Simulation summary

Q: What does GW (G0W0 from PBEsol) give for 2H-S2Sn in No. 164?
A: The theoretical Eg (direct) is 2.453 eV.
Experimentally, S2Sn (P-3m1) has a smallest direct gap of 2.88 eV (optical measurement).

Q: What does LDA (VWN) give for ordered Sn0.75Si0.25O2 in No. 12?
A: The theoretical Eg (direct) is 1.327 eV.

Q: What does GW (G0W0 from PBEsol) give for ordered Zr0.5Hf0.5O2 in No. 115 (+2% biaxial strain parallel to (001), zero out-of-plane strain)?
A: The theoretical Eg (direct) is 5.702 eV.

Task: estimate the hybrid DFT (HSE06) result for a 2D sheet of BiSb3Te6 (+0.5% equibiaxial in-plane strain).
Answer: theoretical Eg (direct) 1.251 eV

Task: estimate the DFT (PBEsol) result for RbLiTa2O6 in Pmm2.
Answer: theoretical Eg (direct) 2.249 eV

Q: What does DFT (PBEsol) give for KNbO3 in Pm-3m (+2% biaxial strain in the (001) plane)?
A: The theoretical Eg (direct) is 2.073 eV.

Q: What does HSEsol give for O9Pb3SnTi2 in No. 123 (at 12 GPa)?
A: The theoretical Eg (direct) is 2.837 eV.

Q: What does hybrid DFT (HSE06) give for Cd4O4SbY in No. 123 (at the lattice parameters of YCd4AsO4)?
A: The theoretical Eg (direct) is 0.979 eV.

Q: What does GW (G0W0 from PBE) give for rutile-type O2Zr ((001) plane strained biaxially by +3.6%)?
A: The theoretical Eg (direct) is 5.024 eV.
Experiment gives unstrained O2Zr (monoclinic, P21/c) a smallest direct gap of 5.3 eV (electron energy loss spectroscopy).

Q: What does PBE+U give for ordered Hf0.25Zr0.5Ti0.25O2 in No. 6 (under uniaxial strain of +1.2% in the [100] direction)?
A: The theoretical Eg (direct) is 3.792 eV.

Q: What does hybrid DFT (HSE06) give for Ga4PAs2Sb in P3m1 (remark: doubtful: the step to a band edge, which was taken from another method's bands, may not hold here)?
A: The theoretical Eg (direct) is 0.316 eV.

Q: What does PBE+D3(BJ) give for H2CdGeO4 in Pm (-2% biaxial strain in the (001) plane)?
A: The theoretical Eg (direct) is 1.517 eV.

Task: estimate the r²SCAN+D3(BJ) result for GaAl3P3As in R3m (+2.4% uniaxial strain along [0001]).
Answer: theoretical Eg (direct) 2.259 eV

Q: What does r²SCAN+rVV10 give for Bi2GeI2Sb2 in No. 166 ((0001) plane strained biaxially by -0.8%)?
A: The theoretical Eg (direct) is 0.184 eV.

Q: What does HSE06@PBE give for a 2D sheet of S2Se4Sn3 (εyy = +2%, other strain components zero, y in-plane and ⊥ shortest lattice vector)?
A: The theoretical Eg (direct) is 1.926 eV.

Q: What does AM05 give for O2Ti(B) in No. 12?
A: The theoretical Eg (direct) is 2.960 eV.
Experimentally, TiO2 (anatase, I41/amd) has a smallest direct gap of 3.5 eV.